First-principles data

Nb10PtAu in P-1 | HSE06 hybrid DFT | cell volume per atom 17.5 Å³ per atom
Pt1 Ti3 in Pm-3n | r2SCAN meta-GGA | cell volume per atom 15.8 Å³ per atom [experimental value: volume 15.91 Å³/atom (diffraction)]
Al5 Co1 Cu2 Ni1 Ru1 in Amm2 | r2SCAN meta-GGA | cell volume per atom 12.5 Å³ per atom
Co1 Mn2 V3 in P4/mmm | SevenNet-0 (machine-learned potential) | cell volume per atom 12.0 Å³ per atom
Al5 V1 in P6_322 | r2SCAN meta-GGA | cell volume per atom 15.0 Å³ per atom
Ru4 W1 in I4/m | r2SCAN meta-GGA | cell volume per atom 14.1 Å³ per atom
C1 Ge4 Si4 Sn1 in Cm | r2SCAN meta-GGA | cell volume per atom 19.9 Å³ per atom
Au3 Bi1 In3 Sb2 in P3m1 | DFT (PBEsol) | cell volume per atom 25.0 Å³ per atom
ordered ZnS0.4Se0.2Te0.4 in R3m | HSE06 hybrid DFT | cell volume per atom 24.1 Å³ per atom
Pd1 Si3 Sr1 in I4mm | PET-OMAD-S (machine-learned potential) | cell volume per atom 18.2 Å³ per atom
Ge1 Sm1 Ti1 in I4/mmm | DFT (PBEsol) | cell volume per atom 21.4 Å³ per atom [experimental value: volume 21.49 Å³/atom (diffraction)]
Cs1 O3 in P2_1/c | DFT (PBEsol) | cell volume per atom 20.0 Å³ per atom
As7 Ga6 N1 Y2 in Amm2 | DFT (PBEsol) | cell volume per atom 21.3 Å³ per atom
Cu1 Ga2 Ni1 Zr8 in P422 | DFT-LDA | cell volume per atom 18.4 Å³ per atom
Mg1 S1 in F-43m | WC | cell volume per atom 22.6 Å³ per atom [experimental value: Mg1 S1 (Fm-3m): volume 17.61 Å³/atom (diffraction)]
ordered In0.25Ga0.75As0.125P0.125Sb0.75 in Imm2 | PET-OMAD-S (machine-learned potential) | cell volume per atom 28.0 Å³ per atom
Mn5Ni in P-62m | DFT (PBEsol) | cell volume per atom 10.3 Å³ per atom
Ag2ZnSnS4 in I-42m | MS-PBEl | cell volume per atom 23.4 Å³ per atom
Co1 Cu3 in P-6m2 | EAM (force field) | cell volume per atom 11.8 Å³ per atom
MgLa4Ag2Cu in C2/m | r2SCAN meta-GGA | cell volume per atom 27.6 Å³ per atom
Cr3 V1 W2 in P4/mmm | MACE-MPA-0 (machine-learned potential) | cell volume per atom 13.5 Å³ per atom
KLiMnCl6 in P312 | DFT (PBEsol) | cell volume per atom 25.6 Å³ per atom
ordered CdS0.25Se0.75 in C2/m | DFT (PBEsol) | cell volume per atom 21.6 Å³ per atom
As1 Bi1 Cu6 S8 in F-43m | DFT (PBEsol) | cell volume per atom 19.0 Å³ per atom
Ac2 As1 Cd2 O2 P1 in Imma | r2SCAN meta-GGA | cell volume per atom 21.8 Å³ per atom
ordered W0.5Mo0.5Si0.5Ge1.5 in Amm2 | DFT-LDA | cell volume per atom 14.2 Å³ per atom
Ca1 Co1 Ge2 Pd1 in I-4m2 | DFT (PBEsol) | cell volume per atom 17.1 Å³ per atom
In3GaAl3N7 in Cm | DFT (PBEsol) | cell volume per atom 12.6 Å³ per atom
Rh3 Ti2 Y1 in P4/mmm | SevenNet-0 (machine-learned potential) | cell volume per atom 16.9 Å³ per atom
ordered K2.5Rb1.5ThSe4 in P1 | DFT (PBEsol) | cell volume per atom 37.2 Å³ per atom
MgZnTe2 in Pmn21 | r2SCAN meta-GGA | cell volume per atom 31.0 Å³ per atom
Co3 Ni1 in Pmmn | EAM (force field) | cell volume per atom 11.5 Å³ per atom